DFT results

Crystal, Space group, Case, Method, Result, measured
In2AsSb, Pmn2_1, -, PBE, cell parameter a 4.527 Å; lattice parameter b 9.068 Å; unit-cell parameter c 6.360 Å; calculated density 5.423 g cm⁻³; average nearest-neighbour interatomic distance 2.716 Å; smallest interatomic separation 2.673 Å, -
Ga3PAs2, P3m1, "C substituting for P, under +0.5% of biaxial strain in the (0001) plane ({111} on the underlying cubic axes), 1 in 4", PBE, cell parameter a 4.025 Å; unit-cell parameter c 9.652 Å; mean distance between the dopant and its 4 nearest neighbours 2.097 Å; relative change in volume per atom -1.323 %, -
Na2Li2Ba3SrH12, P-4m2, "Hg-on-Li substitution, 1 in 4", PBE, cell parameter a 5.852 Å; unit-cell parameter c 8.310 Å; mean distance between the dopant and its 6 nearest neighbours 2.007 Å; relative change in volume per atom 3.842 %, -
PtGa, -, "(110)-oriented slab, about 10 Å thick", PBEsol, cell parameter a 4.902 Å; lattice parameter b 6.933 Å; average nearest-neighbour interatomic distance 2.522 Å; distance between the outermost atomic planes 9.745 Å, -
Ga2CS, R3m, -, PBEsol, cell parameter a 3.504 Å; unit-cell parameter c 18.35 Å; calculated density 4.684 g cm⁻³; average nearest-neighbour interatomic distance 2.086 Å; smallest interatomic separation 1.971 Å, -
HfZrCSe, R3m, "P substituting for Se, under -2.4% of biaxial strain in the (0001) plane, 14.3% P", PBEsol, cell parameter a 3.352 Å; unit-cell parameter c 18.88 Å; mean distance between the dopant and its 6 nearest neighbours 2.696 Å; relative change in volume per atom -0.827 %, -
Ga2Al2SiO8, Cm, "Hg-on-Al substitution (6-fold site), 1 in 4", PBE, cell parameter a 13.73 Å; lattice parameter b 2.954 Å; unit-cell parameter c 9.788 Å; mean distance between the dopant and its 6 nearest neighbours 2.323 Å; relative change in volume per atom 11.34 %, -
Na3H6VO7, R3, -, PBE, cell parameter a 8.596 Å; unit-cell parameter c 7.839 Å, "a = 8.51, c = 7.788 Å (298 K, X-ray diffraction)"